SevenNet-0 (machine-learned potential) gives Pb<sub>2</sub>ZnGe<sub>2</sub>O<sub>7</sub> in P-42<sub>1</sub>m, tetragonal (P = 6 GPa) a cell volume per atom of 14.7 Å³ per atom. r2SCAN+D3(BJ) predicts that WSnS<sub>2</sub>Se<sub>2</sub> in R3m, rhombohedral (P = 4.5 GPa) has a cell volume per atom of 19.8 Å³ per atom. MACE-MPA-0 (machine-learned potential) predicts that NiPt3Te4 in Fmmm has a cell volume per atom of 26.2 Å³ per atom. PET-OMat-S (machine-learned potential) gives Pd<sub>8</sub>Ni<sub>3</sub>Pt in P1, triclinic ([100] axis strained uniaxially by +0.8%) a cell volume per atom of 14.4 Å³ per atom. r2SCAN predicts that Hf3Ge2 in P4/mbm (at 10 GPa) has a cell volume per atom of 17.6 Å³ per atom. SevenNet-0 (machine-learned potential) predicts that Ca4H6BrCl in C2/m (+3% uniaxial strain along [010]) has a cell volume per atom of 14.8 Å³ per atom. r2SCAN+SOC gives ZrPo in P63/mmc (+1.5% uniaxial strain along [1-100]) a cell volume per atom of 26.3 Å³ per atom. Experimentally, unstrained ZrPo (P63/mmc) has a volume of 24.30 Å³/atom (diffraction). PBEsol gives anti-rutile Ti<sub>2</sub>N ([001] axis strained uniaxially by -4.5%) a cell volume per atom of 11.7 Å³ per atom. When unstrained Ti2N (P42/mnm) is measured, the volume is 12.37 Å³/atom (diffraction).